First-principles data

SnBiSbTe₄, nanosheet; DFT (PBE); VBM depth below vacuum 5.1 eV
KSn₂NF₂ in P-6m2, no. 187, pressurized to 2 GPa; DFT-LDA; theoretical minimum direct band gap 0.277 eV
LiGaO2 in P4/mmm, -1.6% uniaxial strain along [001]; DFT-LDA (remark: without LO-TO splitting); highest-frequency Γ mode without LO–TO splitting 751 cm-1
PtPdSi₂ (platinum palladium silicide) in Pmn2₁, no. 31, -1% [100] uniaxial strain; DFT (PBEsol); volume per atom 15 Å^3/atom
Sc₂MgO₄ (scandium magnesium oxide) in R3m, no. 160, pressurized to 2.5 GPa; rigid-ion Morse (force field); volume per atom 12 Å^3/atom
AlInN₂ (aluminum indium nitride) in R3m, no. 160; WC; theoretical minimum direct band gap 0.814 eV; vs lab value: Al0.5In0.5N (alloy, wurtzite, P63mc): optical gap 2.56 eV (film, sputtered on sapphire, degenerate n-type 10^20-10^21 cm-3, Burstein-Moss shifted)
PbTi₂HfS₆ (lead titanium hafnium sulfide) in P4/mmm, no. 123; DFT (PBE) (remark: doubtful); electronic DOS in a window of about ±0.2 eV centered on the Fermi energy 0.609 states/eV per atom
La₂FeTiO₆ (lanthanum iron titanium oxide) in P4/mmm, no. 123, pressurized to 1.5 GPa; DFT (PBE); electronic DOS in a window of about ±0.2 eV centered on the Fermi energy 0.282 states/eV per atom; spin polarisation near the Fermi level -66.65 %; maximum local spin moment 2.973 μB
intermetallic ScNb₃ in P2/m, no. 10; DFT (PBEsol); volume per atom 18 Å^3/atom
NaLiTaNbO6 in C2, +2% biaxial strain in the (100) plane; DFT (PBE) (remark: doubtful: the result may have an error that comes from the set-up or the analysis); electron effective mass m* 3.14 m_0
Cd₃ZnSe₄ (cadmium zinc selenide) in P-43m, no. 215; DFT-LDA (remark: without LO-TO splitting); highest-frequency Γ mode without LO–TO splitting 207 cm-1
intermetallic PtNiAl₃ in P3m1, no. 156; DFT (PBEsol); volume per atom 15 Å^3/atom
BaSrHf2O6 in P4/mmm, at 3 GPa; DFT (PBE) (remark: doubtful); directionally averaged hole effective mass (harmonic mean) 1.256 m_0
MnCrTi₂O₆ (manganese chromium titanium oxide) in R3, no. 146; PET-OMat-S (machine-learned potential) (remark: not the ground state); lowest zone-centre optic mode frequency (negative when imaginary) -229.1 cm-1
Ge₃Si₃N₈ in C2, no. 5, (001) biaxial strain, ε = -3%; DFT (PBEsol); volume per atom 10 Å^3/atom
FeB-type TiSi in Pnma; DFT (PBEsol); electronic DOS in a window of about ±0.2 eV centered on the Fermi energy 0.299 states/eV per atom; Hill shear modulus 106.0 GPa; isotropic Young's modulus in the Voigt–Reuss–Hill (VRH) scheme 259.2 GPa; ν_VRH 0.223; polycrystalline longitudinal sound velocity 8.268 km/s; isotropic aggregate VS 4.938 km/s; vs lab value: Young's modulus 255 GPa (polycrystal, nanoindentation at 50 mN)
InSbSe₂Te in R3m, no. 160; PBE+D3(BJ); mass density 6.376 g/cc; ⟨dNN⟩ 2.845 angstrom; a 4.080 angstrom; lattice parameter c 28.30 angstrom; average nearest-neighbor distance at the 6-coordinate In site 2.813 angstrom
LaY₂LuO₆ (lanthanum yttrium lutetium oxide) in Cm, no. 8; rSCAN; theoretical minimum direct band gap 4.217 eV
ZrTaCN in R3m, no. 160; LAK; theoretical energy band gap 0.0 eV
WMoS₂Se₂, nanosheet, both in-plane lattice constants changed by +0.8%; PET-OMAD-S (machine-learned potential); strain energy 1.909 meV per atom; average in-plane stress σ2D (+ tensile, − compressive) 1.277 N/m
WTaCN in Pm, no. 6, (001) biaxial strain, ε = +4.5%; SevenNet-0 (machine-learned potential); volume per atom 12 Å^3/atom
gadolinium scandium oxide in Pnma, no. 62, +3% [100] uniaxial strain; WC; maximum local spin moment 6.907 μB
Na2CuO2 in Immm; optB88-vdW; electronic DOS in a window of about ±0.2 eV centered on the Fermi energy 0.173 states/eV per atom; spin polarisation near the Fermi level -4.16 %; maximum local spin moment 0.487 μB
Cu₂NF in P-4m2, no. 115, (001) biaxial strain, ε = +3%; DFT (PBE); electronic DOS in a window of about ±0.2 eV centered on the Fermi energy 0.363 states/eV per atom; average vF 3.324 10⁵ m/s; average in-plane normal stress (+ tensile, − compressive) 4.021 GPa
TaNbMo₂P₄ (tantalum niobium molybdenum phosphide) in Amm2, no. 38, (001) biaxial strain, ε = +3%; DFT (PBE); electronic DOS in a window of about ±0.2 eV centered on the Fermi energy 0.521 states/eV per atom; strain energy 32.31 meV per atom; average in-plane normal stress (+ tensile, − compressive) 11.03 GPa
rutile vanadium(IV) oxide in P4₂/mnm, no. 136; DFT (PBEsol); mass density 4.717 g/cc; ⟨dNN⟩ 1.913 angstrom; a 4.554 angstrom; lattice parameter c 2.816 angstrom; average nearest-neighbor distance at the 6-coordinate V site 1.917 angstrom; vs lab value: density 4.65 g/cm³ (C4 (rutile type)), a = 4.53, c = 2.869 Å (rutile, tetragonal high-temperature phase)
Cu6ZnGe in P-6m2, +1.6% biaxial strain in the (0001) plane; DFT-LDA; electronic DOS in a window of about ±0.2 eV centered on the Fermi energy 0.311 states/eV per atom
intermetallic CoRu₂Ni in P3m1, no. 156; DFT-LDA; volume per atom 12 Å^3/atom
ScInAl₄N₆ (scandium indium aluminum nitride) in Cm, no. 8, (001) biaxial strain, ε = +3%; DFT (PBE); a 5.831 angstrom; b lattice parameter 10.14 angstrom; lattice parameter c 5.022 angstrom; mass density 3.933 g/cc; ⟨dNN⟩ 1.965 angstrom; shortest N–X distance (X in the first shell) 1.912 angstrom
Sn₃PtS₇Se in R3m, no. 160; DFT (PBEsol); elastic Debye temperature θD 268.5 K
LaYLu₂O₆ (lanthanum yttrium lutetium oxide) in Pm, no. 6, -2% [100] uniaxial strain; revTPSS (remark: doubtful); directionally averaged hole effective mass (harmonic mean) 1.016 m_0
HgZn₂S₂Se in P3m1, no. 156; DFT (PBEsol); volume per atom 22 Å^3/atom